r2SCAN run on Sn2Ir2SeS [Pc], (010) biaxial strain, ε = +1.2% finished: volume = 20.0 Å³ per atom
PBEsol run on hexagonal ZnTe [P6_3mc], -2% uniaxial deformation along [11-20] finished: volume = 27.5 Å³ per atom [lab value: unstrained ZnTe (P63mc): volume = 27.59 Å³/atom (diffraction)]
PBEsol run on VTi2WO8 [P2/m] finished: volume = 10.5 Å³ per atom
r2SCAN+D3(BJ) run on ε-InSe [P-6m2], +1.2% uniaxial deformation along [11-20] finished: volume = 29.7 Å³ per atom
PET-OMAD-S (machine-learned potential) run on Pt7Hf [Fm-3m] finished: volume = 15.4 Å³ per atom
r2SCAN run on V2MgS4 [Imm2], at 4 GPa finished: volume = 16.1 Å³ per atom
WC run on FeMn2Si [F-43m] (remark: doubtful) finished: volume = 10.6 Å³ per atom
EAM (force field) run on Cu6TaTi2 [P6/mmm], at 3 GPa finished: volume = 13.6 Å³ per atom
PBEsol run on SnAl2GaRhSc3Ge [Ima2] finished: volume = 18.0 Å³ per atom
PBEsol run on RuSrO3 [Imma], (010) biaxial strain, ε = -1% finished: volume = 11.8 Å³ per atom [lab value: unstrained RuSrO3 (Pnma): volume = 12.08 Å³/atom (diffraction)]
PBEsol run on PbSi3C2Ge2 [P-4m2] finished: volume = 16.5 Å³ per atom
r2SCAN run on WO3 [P6/mmm] finished: volume = 10.6 Å³ per atom [lab value: WO3 (P21/c): volume = 13.24 Å³/atom (diffraction)]
PET-OMAD-S (machine-learned potential) run on GaTlLi2Se2Te2 [P1] finished: volume = 27.8 Å³ per atom
r2SCAN run on Ga2SrBa [P-1], P-1 ordering, 67% unlike pairs (remark: doubtful: the cells may differ in a second way, such as a distortion that only some of them made, so their differences needn't come from the stated change) finished: volume = 36.9 Å³ per atom
PET-OMat-S (machine-learned potential) run on Bi2Ni2Pd2Zr3P2 [Pm] finished: volume = 18.6 Å³ per atom
HSE06 run on SnHgLi2S2Se2 [Fmm2] finished: volume = 24.5 Å³ per atom
r2SCAN run on Pd15Nb2HfSi3 [Cmmm], -1.6% uniaxial deformation along [010] finished: volume = 15.3 Å³ per atom
SevenNet-l3i5 (machine-learned potential) run on PtNiFe6N2 [I4/mmm] finished: volume = 11.2 Å³ per atom
HSE06 run on RhHfP [Pnma], (001) biaxial strain, ε = +1.5% finished: volume = 15.1 Å³ per atom
r2SCAN+SOC run on Zn2Ba [Imma] finished: volume = 25.7 Å³ per atom
AM05 run on GaNi2Co [P4/mmm] finished: volume = 11.0 Å³ per atom
r2SCAN run on BiIn2Sb [P-4m2] finished: volume = 36.9 Å³ per atom
PBEsol run on TiSiC2 [P6_3mc], -1.5% uniaxial deformation along [11-20] finished: volume = 11.5 Å³ per atom
GFN1-xTB (tight binding) run on PbTe [Cmcm] finished: volume = 30.2 Å³ per atom [lab value: PbTe (Fm-3m): volume = 33.73 Å³/atom (diffraction)]